DFT (r2SCAN) predicts that Ag2 Si2 Sr1 (I4/mmm, #139) ((001) biaxial strain, ε = -2%) has a mean atomic volume of 19.7 A^3/atom. Experiment gives unstrained Ag2 Si2 Sr1 (I4/mmm) a volume of 20.11 Å³/atom (diffraction).
hybrid DFT (HSE06) gives Ti3Pt12Cu (P4/mmm) a mean atomic volume of 14.8 A^3/atom.
N12 gives CH₄N₂Se (P2₁2₁2, #18) (under an applied pressure of 3 GPa) (remark: doubtful) a m_h* (harmonic average over directions) of 1.006 m0.
DFT-PBEsol gives Al6 Co1 Cu1 (P6̄m2, #187) a formation energy per atom of -0.16 eV atom⁻¹.
PET-OMat-S (machine-learned potential) gives Al3 N1 P2 (P3m1, #156) a second-order elastic constant C44 of 42.87 GPa, a polycrystalline Poisson's ratio ν (Hill average) of 0.296, an empirically predicted hardness H_V of 6.803 GPa, a polycrystalline P-wave velocity of 7.840 km s⁻¹, a transverse elastic wave velocity in the polycrystal of 4.223 km s⁻¹ and a Debye temperature from elastic constants of 543.9 K.
DFT-PBEsol gives plutonium trichloride (P6₃/mmc, #194) a mean atomic volume of 22.0 A^3/atom. Experiment gives PuCl3 (P63/m) a volume of 24.99 Å³/atom (diffraction).
hybrid DFT (HSE06) predicts that monoclinic RbCN (Cc, #9) (under an applied pressure of 0.5 GPa) has a theoretical energy gap of 6.77 eV.
DFT-PBEsol gives Co7 Mo6 (R3̄m, #166) (under an applied pressure of 3 GPa) a net spin moment of 0.14 μ_B/atom.
DFT (r2SCAN) predicts that Hf2 Pt1 Si4 Ta1 (Pmm2, #25) has a formation energy per atom of -0.38 eV atom⁻¹.
r²SCAN-L predicts that Mg4 Pt3 Zn1 (P4/mmm, #123) (remark: doubtful: it includes the strain energy of another functional's geometry) has a formation energy per atom of -0.69 eV atom⁻¹.
GW (G0W0@r²SCAN) predicts that Ba2 O9 Pb1 Sr1 Zr2 (P3̄m1, #164) has a theoretical energy gap of 4.55 eV.
PET-OMAD-S (machine-learned potential) gives Hg3 Mg3 S4 Se2 (P3m1, #156) a second-order elastic constant C44 of 12.01 GPa, a polycrystalline Poisson's ratio ν (Hill average) of 0.378, a polycrystalline P-wave velocity of 3.675 km s⁻¹, a transverse elastic wave velocity in the polycrystal of 1.630 km s⁻¹ and a Debye temperature from elastic constants of 187.1 K.